DFT results

We ran DFT-PBEsol on the MnP-type VS (100) surface (thickness t = 8.8 Å) (remark: doubtful: it includes the strain energy of another functional's geometry) and found that its surface energy per unit area is 1.42 J/m².
We ran DFT-PBEsol on the ZnHgMg2Se4 (010) surface (Cm) (thickness t = 10.5 Å) and found that its surface energy per unit area is 0.34 J/m².
We ran DFT (r2SCAN) on a neutral Ge antisite on the Sn site (GeSn) in Sn2GeSiO8 (C2/m) (36 atoms per supercell) and found that its mean radial displacement of the defect's first coordination shell (positive outward) is -0.114 angstrom and its largest displacement magnitude among host-lattice atoms is 0.131 angstrom.
When W2Re2S4Te3Se (Pm) is calculated with vdW-DF, the magnetic moment is 0.00 Bohr magnetons per atom.
When the (001) surface of Hf2ZrCN2 (I4/mmm) (6.9 Å film) is calculated with MACE-MPA-0 (machine-learned potential), the surface energy per unit area is 1.39 J/m².
When rutile GeO2 (P4_2/mnm) is calculated with MACE-MPA-0 (machine-learned potential), the volume is 9.7 Å³ per atom. In experiments on GeO2 (P42/mnm), the volume is 9.21 Å³/atom (diffraction).
When a Cl substitutional on S (ClS) (site 2 of 6) in MoNbS3Se (P3m1) (dopant: Cl, 16.7%) is calculated with DFT (LDA), the density of states within about 0.4 eV of the Fermi energy is 0.562 states/eV per atom.
We ran DFT-PBEsol on the (110) surface of B2 MgLi (Pm-3m) (14.5 Å film) and found that its mean nearest-neighbour distance is 2.936 angstrom, its distance between the top and bottom atomic planes of the slab is 12.51 angstrom and its shortest interatomic distance is 2.906 angstrom.
When the ordered Mg0.5Zn0.5O (11-20) surface (P-6m2) (thickness t = 8.8 Å) is calculated with revPBE+D3(BJ), the VBM depth below vacuum is 4.82 eV.
When the rutile-type ZrO2 (001) surface (P4_2/mnm) (thickness t = 8.1 Å) is calculated with DFT-PBE (remark: doubtful: it includes the strain energy of another functional's geometry), the surface energy per unit area is 1.78 J/m². In the lab, ZrO2 (monoclinic, P21/c) shows a mean surface energy of 3.4 J/m² (surface enthalpy, anhydrous surface, averaged over facets, calorimetry on nanoparticles).
When Si substituting for P in InAlPSb (R3m) (1 in 7) is calculated with DFT-PBE (remark: doubtful), the energy of substitution is 1.49 eV.
We ran DFT-PBE on C substituting for N (site 3 of 4) in Ge2SiN4 (P21/m) (1 in 16) and found that its total spin moment ms of the cell is 1 μB and its largest on-site spin moment is 0.403 μB.